rhombohedral MoS2, two-dimensional crystal, number of layers: 2 | PBE0@PBE (remark: doubtful) | VBM depth below vacuum 5.99 eV [observed: MoS2 (2H monolayer, P63/mmc): ionisation energy = 6.02 eV (monolayer, UPS)]
trigonal SnO2(0001) (space group P3121), film thickness 6.3 Å | PBEsol | VBM depth below vacuum 7.85 eV [observed: SnO2 (P42/mnm): ionisation energy = 8.6 eV]
ordered In0.5Ga0.5S, two-dimensional crystal | PBE (remark: doubtful) | VBM depth below vacuum 6.35 eV
rhombohedral NaInO2(10-10) (space group R-3m), film thickness 5.7 Å | WC | VBM depth below vacuum 5.76 eV
α-GeS, two-dimensional crystal, number of layers: 1 | LDA | VBM depth below vacuum 5.14 eV [observed: GeS (orthorhombic layered, Pnma): ionisation energy = 5.74 eV (XPS)]
monoclinic CaMgO4(001) (space group P21/c), film thickness 7.8 Å | PBE | VBM depth below vacuum 4.43 eV
HfO2, (001)-oriented film, ≈8-Å-thick layer | HSE06@PBE | VBM depth below vacuum 6.45 eV
monoclinic H4SnN2F2 (space group C2/m), two-dimensional crystal, number of layers: 2 | vdW-DF-C09 | VBM depth below vacuum 6.09 eV